According to CAM-B3LYP, KNbO3 (P4mm) has a computed widest gap in the density of states around EF of 6.021 eV and a computed gap between the highest occupied and lowest unoccupied levels of 6.021 eV. At the HSE06 level, the (100) surface of Ga5P4Sb (I-4) (17.6 Å film) shows an ionization potential of 5.05 eV. At the LDA level, the (10-10) surface of GaAl2As3 (P63mc) (film 3.5 angstroms in thickness) shows a CBM depth below vacuum of 3.73 eV. According to rVV10, a substitutional zirconium impurity at the bismuth site (site 3 of 3) in Bi3InTe6 (Cm) (1/9 substitution) (remark: doubtful) has an energy of substitution of -0.98 eV. According to PBEsol, the (110) surface of Mn2CoZn (P4mm) (4.0 Å film) has a surface energy σ of 2.43 J/m². According to PBEsol+D3(BJ), the (010) surface of GaAlSSe2 (Cc) (film 23.0 angstroms in thickness) has a CBM depth below vacuum of 3.73 eV. At the HSE06 level, a (11-20)-oriented slab of InAu2SbBi2 (thickness t ≈ 9 Å (ordered-cell indices), Al substitution at the outermost In sites) shows a work function of 4.16 eV. According to r2SCAN, the (110) surface of MgHf4Zn5 (P4/mmm) (4.6 Å film) has a DOS near EF (about ±0.2 eV) of 0.787 states/eV per atom. According to r2SCAN+SOC, a substitutional sulfur impurity at the selenium site (5-fold site) in KZrSe2F (P21/m) (1/16 substitution) has an energy of substitution of -0.33 eV. At the PBE0-1/3 level, a substitutional beryllium impurity at the magnesium site (site 1 of 2) in Mg2MoInO6 (R3) (1/8 substitution) (remark: doubtful: the run may have ended in a false, metastable or unconverged electronic or spin state) shows a computed widest gap in the density of states around EF of 1.978 eV and a computed gap between the highest occupied and lowest unoccupied levels of 0.000 eV. At the SevenNet-0 (machine-learned potential) level, a substitutional tin impurity at the bismuth site in SrBi2Al2O7 (R32) (1/8 substitution) shows an energy of substitution of -0.22 eV. According to HSEsol+SOC, the (110) surface of WIr2Ga (P4/mmm) (6.0 Å film) has a work function of 4.95 eV. According to LDA, In substituting for Cd in MgCdSe2 (Pmc21) (1 in 8) (remark: doubtful: it includes the strain energy of another functional's geometry) has an energy of substitution of 0.97 eV. According to PBEsol, the (110) surface of RuPt4Pd (P4/mmm) (film 7.7 angstroms in thickness) has a surface energy σ of 2.40 J/m². At the HSE06 level, the (100) surface of Cs2SnCl4Br2 (I4/mmm) (film 7.5 angstroms in thickness) shows an avg. NN distance rNN of 2.757 angstrom, a film thickness measured between the outermost atomic centers of 7.109 angstrom and a smallest interatomic separation of 2.427 angstrom. According to PBEsol, Cu4ZnAl (C2/m) (remark: doubtful) has a DOS near EF (about ±0.4 eV) of 0.265 states/eV per atom. At the PBEsol level, the (001) surface of Pb2SO4F2 (C2/c) (film 4.1 angstroms in thickness) shows a computed Eg^dir of 4.638 eV. According to MACE-MPA-0 (machine-learned potential), the (0001) surface of Mn2Bi3 (R-3c) (8.7 Å film) has a surface energy σ of 0.78 J/m². At the r2SCAN+rVV10 level, a neutral barium antisite on the lanthanum site in BaLa2Mn2O7 (I4/mmm) (24-atom cell, μi = μi(pure element)) shows an E_form of 2.15 eV. At the HSE06 level, a neutral copper antisite on the titanium site in TiCu2Ge (P4/mmm) (32-atom cell, μi = μi(pure element)) (remark: doubtful: it includes the strain energy of another functional's geometry) shows an E_form of 1.74 eV. According to r2SCAN, elpasolite Cs2NaBiF6 (Fm-3m) has a unit cell dimension a of 9.144 angstrom. Measurements on Cs2NaBiF6 (Fm-3m) find a = 9.19 Å (diffraction). According to PBEsol, a neutral oxygen monovacancy in Y3CuO (Cmcm) (supercell size: 30 atoms) has a DOS near EF (about ±0.4 eV) of 0.837 states/eV per atom. According to HSE06, a neutral antimony monovacancy (site 2 of 2) in Au4In3Sn3Sb2 (Cm) (36-atom cell, μi = μi(pure element)) (remark: doubtful: it includes the strain energy of another functional's geometry) has an E_form of -0.31 eV. According to r2SCAN, a substitutional zirconium impurity at the hafnium site (site 2 of 2) in Hf3TaRu4 (P4/mmm) (1/12 substitution) has an energy of substitution of 0.29 eV. At the PBEsol level, CaPtP (P-6m2) shows a volume of 19.5 A^3/atom. At the rev-vdW-DF2 level, neutral hydrogen in an interstitial position in PdCu4In (F-43m) (supercell size: 24 atoms) shows a DOS near EF (about ±0.4 eV) of 0.334 states/eV per atom. According to PBEsol, the (110) surface of Sr2Sn3O8 (C2/m) (11.1 Å film) has an ionization potential of 5.52 eV. At the vdW-DF-cx level, GeSe2 (P41212) (remark: doubtful: it includes the strain energy of another functional's geometry) shows a formation enthalpy of -0.13 eV atom⁻¹. In experiments on GeSe2 (P21/c), the formation enthalpy is -0.353 eV per atom (by combustion calorimetry in fluorine). According to HISS, the (010) surface of SrSn2Te3 (C2/m) (film 6.8 angstroms in thickness) (remark: doubtful: it includes the strain energy of another functional's geometry) has a surface energy σ of 0.58 J/m². According to PBEsol, Y4Hf2As5P (Cm) has a computed band-gap energy of 0.00 eV. According to PBEsol, Sc3Zr3MnBi2 (P-62m) has a volume of 22.0 A^3/atom. According to r2SCAN, AlIn4P2Sb3 (Cm) (remark: doubtful: the gap is so narrow that the bands may be inverted) has a me* of 0.05 m0.